Calculated properties

* ZrCoZnIn in F-43m, neutral C interstitial, 32-atom cell: r2SCAN average DOS within approximately ±0.4 eV of the Fermi level 0.414 states/eV per atom, spin polarization P close to the Fermi level -36.46 %, cell spin magnetic moment 4.255 Bohr magnetons, maximum local spin moment 1.357 Bohr magnetons
* triclinic Hf$_3$Ba$_3$As$_2$P$_4$ in P$\bar{1}$, No. 2: r2SCAN+rVV10 cell volume per atom 24.9 Å³/atom
* rhombohedral FeVF$_6$ in R$\bar{3}$, No. 148, substitutional Mn on the Fe site ($\mathrm{Mn_{Fe}}$), on 1 of 4 sublattice sites: r2SCAN length of lattice vector a 5.105 Å, unit-cell edge length c 13.51 Å, average nearest-neighbor distance at the 6-coordinate dopant site 2.064 Å, change in average atomic volume 1.147 %
* rhombohedral SnInTe in R$\bar{3}$m, No. 166, 2D sheet, 2-layer: PET-OMAD-S+D3(BJ) (machine-learned potential) energy of cleavage 0.48 J m-2
* CNAS (Ca$_3$Al$_3$Si$_2$NbO$_{14}$): HSE06 length of lattice vector a 8.020 Å, unit-cell edge length c 4.912 Å
* MnSn2 in I4/mcm: r2SCAN+rVV10 average DOS within approximately ±0.4 eV of the Fermi level 0.595 states/eV per atom, spin polarization P close to the Fermi level -35.91 %, maximum local spin moment 3.700 Bohr magnetons; vs experiment: ordered moment = 2.33 μB (tetragonal, for Mn, 4.2 K)
* orthorhombic Bi$_3$InS$_2$SeTe$_3$ in Imm2, No. 44: MACE-MPA-0 (machine-learned potential) highest zone-center phonon frequency of the computed cell 203.2 cm-1
* orthorhombic Zn$_2$Cd$_3$S$_5$ in Imm2, No. 44, (100) surface plane, film thickness 7.9 Å: HSE06 computed minimum direct energy gap 2.924 eV
* orthorhombic Bi$_2$CaO$_4$ in Fdd2, No. 43, (010) surface plane, film thickness 11.9 Å: r2SCAN VBM depth below vacuum 4.23 eV
* tetragonal InLa$_5$Se$_4$ in I4/m, No. 87, (110) surface plane, film thickness 13.7 Å: AM05 (remark: doubtful: it includes the strain energy of another functional's geometry) surface energy 0.75 J m-2
* rhombohedral Ni$_5$Ba$_6$O$_{15}$ in R32, No. 155, substitutional Ca on the Ba site ($\mathrm{Ca_{Ba}}$) (8-fold site), on 1 of 6 sublattice sites: MS1 cell spin magnetic moment 2 Bohr magnetons, maximum local spin moment 1.651 Bohr magnetons
* WMoS2Te2 in P2/m, sheet, 2 layers: PET-OMAD-S+D3(BJ) (machine-learned potential) energy of cleavage 0.91 J m-2
* monoclinic AuLiS$_2$ in C2/m, No. 12, (100) surface plane, film thickness 6.7 Å: SCAN (remark: doubtful: it includes the strain energy of another functional's geometry) surface energy 0.23 J m-2
* rock-salt NaCl, neutral Cl interstitial ($\mathrm{Cl_{i}}$), cell size N$_{atoms}$ = 32: r2SCAN maximum displacement of a host atom from its unrelaxed position 1.191 Å
* orthorhombic AgSbSe in Pnma, No. 62: PBEsol lowest Γ-point phonon frequency excluding acoustic modes (imaginary reported as negative) 16.54 cm-1
* trigonal GaBaGeH in P3m1, No. 156: HSE06 computed minimum direct energy gap 0.832 eV
* tetragonal Mo$_3$Ta$_5$ in P4/mmm, No. 123, (110) surface plane, film thickness 11.4 Å: HSE06 computed energy gap 0.00 eV
* BaMg2 in P63/mmc, La substituting for Ba, 1 in 12: mBEEF (remark: doubtful: it includes the strain energy of another functional's geometry) ΔE$_{sub}$ 0.13 eV
* Sc2IrAg in Fm-3m, (110) surface, 6.9 Å film: HSE12s+SOC work function Φ 3.79 eV
* SrBi2O6 in P-31m: AM05 computed largest E$_g$ near the Fermi energy 1.312 eV, computed occupied-unoccupied gap 1.312 eV; vs experiment: optical gap = 2.0 eV (diffuse reflectance)
* tetragonal Ag$_2$Mg$_4$Sr in P4$_2$/mnm, No. 136, (001) surface plane, film thickness 11.4 Å: HSE12s (remark: doubtful) average DOS within approximately ±0.2 eV of the Fermi level 0.382 states/eV per atom
* tetragonal Mo$_5$B$_2$P in I4/mcm, No. 140: r2SCAN length of lattice vector a 5.969 Å, unit-cell edge length c 11.10 Å; vs experiment: a = 5.973, c = 11.076 Å (tetragonal Cr5B3 type, 300 K, powder XRD)
* Hf3ZrMn4Rh4Ge4 in P-43m: r2SCAN cell volume per atom 14.5 Å³/atom
* monoclinic Ga$_8$Ag$_3$Y$_3$ in C2/m, No. 12, substitutional Ti on the Y site ($\mathrm{Ti_{Y}}$) (17-fold site), on 1 of 6 sublattice sites: r2SCAN length of lattice vector a 13.48 Å, cell length b 9.515 Å, unit-cell edge length c 4.241 Å, average nearest-neighbor distance at the 17-coordinate dopant site 3.208 Å, change in average atomic volume -1.799 %